Simulation summary

Crystal  Space group  Case  Functional  Remark  Calculated band-gap energy [eV]  observed
Zn2PN3  Cmc21  -  BLYP  -  2.4  band gap 4.2 eV (powder, N K-edge X-ray emission and absorption spectroscopy)
rock-salt CrN  Fm-3m  on the r2SCAN structure  G0W0@r2SCAN+U with spin-orbit coupling  -  1.5  -
tetragonal FeTe  -  -  r2SCAN, corrected for spin-orbit coupling  -  0.6  -
KVO3  Pbcm  -  r2SCANh  -  4.4  band gap 3.1 eV (powder, 295 K, diffuse reflectance)
NiPS3  C2/m  -  vdW-DF3-opt2  -  0.5  band gap 1.6 eV
chalcopyrite ZnGeAs2  I-42d  at the r2SCAN geometry  HSE  -  1.0  band gap 1.15 eV (chalcopyrite, 300 K)
LiEuPSe4  Ama2  at the r2SCAN+rVV10 geometry  HSE  -  1.4  optical gap 2.0 eV (at an unstated temperature)
CdI2-type MgI2  -  -  B3LYP  it relaxed far from the starting structure  5.0  -
cassiterite (SnO2)  -  at the r2SCAN geometry  HSE  -  2.8  band gap 3.6 eV (n-type)
orthorhombic Ag2SO4  -  -  HSE  -  3.1  band gap 3.86 eV (orthorhombic, powder, 300 K, UV-vis-NIR diffuse reflectance)
chalcopyrite CuAlTe2  -  at the r2SCAN+rVV10 geometry  LC-ωPBE  -  6.5  band gap 2.06 eV (approximate)
chalcopyrite CuGaSe2  -  -  HSE  -  1.4  band gap 1.67 eV (chalcopyrite)